SrAlGe (P6̄m2) / r²SCAN / volume: 25.4 Å³ per atom
PdAs₂ (Pnnm) / PBEsol, at 300 K with vibrations / volume at 300 K with vibrations by PBEsol: 18.63 Å³ per atom [experiment: PdAs2 (Pa-3): volume = 17.81 Å³/atom (diffraction)]
CuNbO₃ (R3c) / r²SCAN / electronic permittivity: 9.98 / lowest optical vibration at Γ: 49 cm⁻¹ / highest vibration at Γ, with the longitudinal shift: 800 cm⁻¹ / mean frequency of the polar vibrations: 57 cm⁻¹
beta-Cu₂HgI₄ (I4̄2m) / r2SCAN+D4, averaged at 300 K / mean hole mass: 1.10 mₑ
GeAsP (Cmc2₁) / r2SCAN+rVV10, averaged at 300 K / mean hole mass: 0.77 mₑ
Cu₂BeSiSe₄ (I4̄2m) / r²SCAN / volume: 19.7 Å³ per atom
ZnGe₂As₂S₂ (P3̄m1) / a calculation of masses (PBEsol's bands fitted to HSE06's, without spin-orbit coupling) / assured density-of-states mass of the electrons in HSE06: 1.22 mₑ / limited density-of-states mass of the electrons in HSE06: 1.22 mₑ
ZrPdSn (F-43m) / r²SCAN / electron mass in the lightest direction: 0.58 mₑ / electron mass in the heaviest direction: 0.58 mₑ / density-of-states mass of the electrons: 1.54 mₑ / electrons' distance to the next band at their edge: 0.90 eV / electrons' least distance to the next band, among the states near their edge: 0.89 eV / hole mass in the lightest direction: 0.76 mₑ
CsSnBr₂Cl (P2₁/c) / HSE / calculated band gap: 3.00 eV [experiment: CsSnBr2Cl (alloy, Pm-3m): band gap = 2.1 eV (diffuse reflectance)]
NaNb₂S₄ (Pmm2) / r2SCAN+rVV10, from the optical spectrum / plasma energy of the free electrons: 2.07 eV
CaZn(SeCN)₄ (I4̄) / r²SCAN / net moment: 0.00 μB per atom
LiAu₃Al₄Ge (Imm2), wavelength: 633, thickness: 10 / GGA-PBEsol / least plasma energy over polarisations: 5.57 eV / ratio of the second-greatest to the greatest of the three principal plasma energies: 0.95 / reflectance at 633 nm: 67 % / plasmonic quality −ε1/ε2 at 633 nm: 0.92 / lightness L*: 81 / redness a*: 6
Ga₂SiAsSe₂ (P3m1) / r2SCAN+rVV10 / density: 4.63 g/cm³ / energy above competing phases: 19 meV/atom / cohesive energy: 3.70 eV/atom
Ba₃Pd₂ (R3m) / isotropic Eliashberg theory in PBEsol / superconducting temperature by isotropic Eliashberg theory: 0.0 K
Mg2Al (P-62m) / GGA-PBEsol / density: 2.06 g/cm³ / states at Fermi level: 0.40 per eV per atom
BiGaO₃ (Cmc2₁), no spin / HSE / energy of formation: -1.43 eV per atom
RbBe2F5 (C2), gap: HSE06, wavelength: 589, thickness: 500 / an independent-particle absorption spectrum (r2SCAN, shifted to HSE06's gap) / Abbe number: 131.5
PbLa₂S₄ (I4̄2d) / r2SCAN+rVV10 / density: 6.04 g/cm³ / energy above competing phases: 4 meV/atom / cohesive energy: 5.41 eV/atom
alpha-B₂O₃ (P3₁21) / r2SCAN, of the electrons alone, at long wavelengths / refractive index: 1.641 / birefringence: 0.017 [experiment: refractive index = 1.648 (hexagonal, at 589 nm, only one index listed), size of the birefringence = 0.033 (hexagonal)]
CsCl-type ScIr / GGA-PBEsol / resistivity at 300 K of a square wire 8 nm wide: 23.7 μΩ cm
FrGeCl₃ (R3m) / r2SCAN+rVV10 / density: 4.24 g/cm³ / energy above competing phases: -44 meV/atom
Pb3Te2I2 (R-3m) / r²SCAN / electronic permittivity: 11.15
CaHfN₂ (P4/nmm) / HSE / net moment: 0.00 μB per atom
SrRe2O8 (P-3) / r²SCAN / static permittivity: 4.8
LaTaON₂ (Cc) / DD-r2SCANH with spin-orbit coupling / excess of the least direct gap over the band gap by DD-r2SCANH: 0.16 eV
CaHf7As8 (Fm-3m) / r²SCAN / energy of formation: -1.13 eV per atom
AcAs (Fm3̄m) / HSE / calculated band gap: 0.42 eV
ZrTcSb (I4/mmm) / anisotropic Eliashberg theory in r2SCAN / superconducting temperature by anisotropic Eliashberg theory in r2SCAN: 4.0 K
Sc2PbC (P63/mmc) / anisotropic Eliashberg theory in r2SCAN / superconducting temperature by anisotropic Eliashberg theory in r2SCAN: 0.8 K
BiSbS₂I₂ (Pmc2₁) / r2SCAN+rVV10 / density: 5.89 g/cm³ / energy above competing phases: 2 meV/atom / cohesive energy: 2.84 eV/atom
Na₂LiGa₃Te₆ (I4̄2d) / DD-r2SCANH with spin-orbit coupling / calculated band gap: 2.68 eV
CaO (P6₃/mmc) / r²SCAN / volume: 13.7 Å³ per atom [experiment: CaO (Fm-3m): volume = 13.95 Å³/atom (298 K, diffraction)]